First-principles data

Q: What does r2SCANh give for Cu2OsTaO6 in R-3, No. 148?
A: The enthalpy of formation is -1.5 eV per atom.

Task: estimate the DFT-r2SCAN result for Y2Zr2O7 in Cm.
Answer: V/N 13 Å³/atom

Task: estimate the r2SCAN+rVV10 result for HgAs4 in P21/c, No. 14.
Answer: shear modulus 11 GPa and Young's modulus of elasticity 31 GPa

Task: estimate the DFT-r2SCAN result for Mn2Fe5GaN8 (011) in Cmm2, No. 35.
Answer: surface formation energy 1.5 J m⁻²

Q: What does DFT-r2SCAN give for Ba5CAs2 in I41/a, No. 88?
A: The V/N is 47 Å³/atom.

Experiment gives Mn2GeSe4 (orthorhombic) a density of 5.062 g/cm³ (X-ray density from lattice parameters).
Task: estimate the r2SCAN+rVV10 result for olivine-type Mn2GeSe4.
Answer: calculated density 5.13 g/cm³ and cohesive energy 3.77 eV per atom

Q: What does DFT-r2SCAN give for LiCuFe3Se4 in P-43m?
A: The calculated band-gap energy is 0.2 eV.

Q: What does DFT-PBEsol give for Ni2Pd4Te in P4/mmm, No. 123 (remark: the magnetic order is undecided)?
A: The largest atomic magnetic moment is 0.77 Bohr magnetons, the saturation magnetic polarisation Js is 0.15 T, the magnitude of the spin polarization at the Fermi level is 66 % and the min(E_non-FM) − EFM is 3 meV per magnetic atom.

Task: estimate the G0W0 with the Bethe-Salpeter equation (from r2SCAN) result for RbSc(CO3)2 in C2/c.
Answer: G0W0-BSE energy of the first direct exciton 5.80 eV and calculated binding energy of the exciton associated with the optical gap 1.83 eV

Q: What does DFT-r2SCAN give for Zr3O in Cmmm, No. 65?
A: The calculated band-gap energy is 0.0 eV.

Experimentally, NbSn2 (Fddd) has a volume of 22.12 Å³/atom (diffraction).
Task: estimate the DFT-r2SCAN result for NbSn2 in C2/m, No. 12 (no spin).
Answer: V/N 23 Å³/atom

Task: estimate the DFT-HSE06 result for KCdOF in P63mc, No. 186.
Answer: calculated band-gap energy 2.7 eV